{"compound": "c-zirconium(IV) oxide", "method": "r²SCAN", "mean atomic volume [Å³/atom]": 11.0, "measured": "volume 11.34 Å³/atom (diffraction)"}
{"compound": "monoclinic Rb2GeS3", "space_group": "No. 12", "method": "r2SCAN+rVV10", "mean atomic volume [Å³/atom]": 30.0, "measured": "volume 30.40 Å³/atom (296 K, diffraction)"}
{"compound": "rhombohedral PdPt3Sc4O14", "space_group": "No. 166", "method": "GGA-PBEsol", "mean atomic volume [Å³/atom]": 10.7}
{"compound": "BaSi2O5", "space_group": "Cmce", "method": "r²SCAN", "mean atomic volume [Å³/atom]": 11.2, "measured": "BaSi2O5 (Pnma): volume 15.05 Å³/atom (diffraction)"}